First-principles data

We ran PW91 on rhombohedral Al4C3 (under biaxial strain of -1.6% in the (0001) plane) and found that its hole effective mass (harmonic mean over directions) is 0.747 m_0, its energy difference ΔE with respect to the unstrained lattice is 8.249 meV/atom and its average in-plane normal stress (+ tensile, − compressive) is -7.254 GPa.
We ran PBE on B19 TiPd (space group Pmma) (+3% uniaxial strain along [010]) and found that its electronic density of states near the Fermi level (within about 0.2 eV) is 1.370 states/eV per atom, its average vF is 2.594 10⁵ m/s, its energy difference ΔE with respect to the unstrained lattice is 8.294 meV/atom and its uniaxial tensile stress (negative in compression) is 4.996 GPa.
When titanium molybdenum selenide (TiMoSe4) (space group P-6m2) (+1.5% axial strain along [0001] at fixed cross-section) is calculated with LDA, the electronic density of states near the Fermi level (within about 0.2 eV) is 0.227 states/eV per atom.
We ran PET-OMat-S (machine-learned potential) on Fe4Mn intermetallic (space group I4/mmm) and found that its bulk modulus B0 is 165 GPa.
When Bi2Sb2Se3STe2 (space group Pm) (under +2.25% shear between [100] and [010]) is calculated with HSE06@PBE, the calculated minimum direct band gap is 0.900 eV.
We ran PET-OMAD-S (machine-learned potential) on rock-salt SnTe and found that its G_Hill is 21.77 GPa, its VRH-averaged elastic modulus E is 55.97 GPa, its C11 is 123.5 GPa, its C12 is 3.61 GPa, its C44 is 9.26 GPa and its Voigt-Reuss-Hill Poisson ratio ν_VRH is 0.286. In experiments on it, the shear modulus is 20.8 GPa (isotropic average of measured elastic constants), the Young's modulus is 51.2 GPa (ultrasonic pulse echo), the C11 is 112.5 GPa (298 K), the C12 is 7.5 GPa (298 K), the C44 is 11.72 GPa (298 K) and the Poisson's ratio is 0.3 (ultrasonic pulse echo).
When YNbN2S (space group P-6m2) (uniaxial strain ε = +1% along [0001]) is calculated with PBE0@PBE, the calculated minimum direct band gap is 2.069 eV.
When BeZn2S2Se (space group P3m1) is calculated with PET-OMat-S+D3(BJ) (machine-learned potential), the lowest Γ-point phonon frequency excluding acoustic modes (imaginary reported as negative) is 57.78 cm-1.
When gallium aluminum nitride (GaAlN2) (space group P3m1) (under biaxial strain of -1.5% in the (0001) plane) is calculated with PET-OMAD-S (machine-learned potential), the energy difference ΔE with respect to the unstrained lattice is 6.765 meV/atom and the average in-plane normal stress (+ tensile, − compressive) is -6.735 GPa.
When hafnium titanium selenide (HfTi4Se10) (space group P-3m1) (uniaxial strain ε = -0.75% along [1-100]) is calculated with PBE+D3(BJ), the electronic density of states near the Fermi level (within about 0.4 eV) is 0.298 states/eV per atom, the energy difference ΔE with respect to the unstrained lattice is 0.496 meV/atom and the uniaxial tensile stress (negative in compression) is -0.820 GPa.
We ran PBEsol on wurtzite InN (space group P6_3mc) (under +0.75% shear between [11-20] and [0001]) and found that its lowest Γ-point phonon frequency excluding acoustic modes (imaginary reported as negative) is 83.71 cm-1.
When Pt5NiSi3 (space group Amm2) (-3% biaxial strain in the (001) plane) is calculated with PBEsol, the mean atomic volume is 13.8 Å^3/atom.
When indium aluminum gallium oxide (In2AlGaO6) (space group Cm) (under biaxial strain of -3% in the (100) plane) is calculated with HSE06@PBE, the calculated minimum direct band gap is 3.975 eV.
We ran r2SCAN on HP3-SiS2 (uniaxial strain ε = -1.5% along [100]) and found that its lowest Γ-point phonon frequency excluding acoustic modes (imaginary reported as negative) is 124.7 cm-1.
When tin oxide (SnO2) (space group P6_422) is calculated with PBEsol, the mean atomic volume is 22.7 Å^3/atom. When SnO2 (P42/mnm) is measured, the volume is 11.97 Å³/atom (diffraction).
When PbZrO2Se (space group P4/mmm) is calculated with r2SCAN (remark: doubtful: it includes the strain energy of another functional's geometry), the ΔHf is -2.08 eV atom⁻¹.
We ran PBEsol on CaMg2AsBi (space group P3m1) and found that its C13 is 24.68 GPa, its C33 is 72.95 GPa and its C44 is 33.31 GPa.
When Sr2NiIn4Ga6 intermetallic (space group I4/mmm) is calculated with PBE, the ΔHf is -0.33 eV atom⁻¹.
When MgS (space group P63mc) (-1.5% biaxial strain in the (11-20) plane) is calculated with PBEsol, the calculated band gap Eg is 3.31 eV.
We ran rev-vdW-DF2 on lead hafnium titanium oxide (Pb2HfTiO6) (space group I4mm) (under 7.5 GPa pressure) and found that its calculated band gap Eg is 2.28 eV.
We ran GFN1-xTB (tight binding) on Al4P2AsSb (space group Pmm2) (uniaxial strain ε = +1% along [010]) and found that its energy difference ΔE with respect to the unstrained lattice is 0.606 meV/atom and its uniaxial tensile stress (negative in compression) is 0.864 GPa.
We ran LDA on Ge2SnSe2Te (space group I4/mmm) and found that its mean atomic volume is 24.5 Å^3/atom.
When sodium lithium tin arsenide (NaLiSn4As4) (space group P2/m) (under biaxial strain of +1.6% in the (001) plane) is calculated with r2SCAN, the mean atomic volume is 25.5 Å^3/atom.
When MgTaO3 (space group Pm-3m) is calculated with vdW-DF, the calculated band gap Eg is 0.00 eV.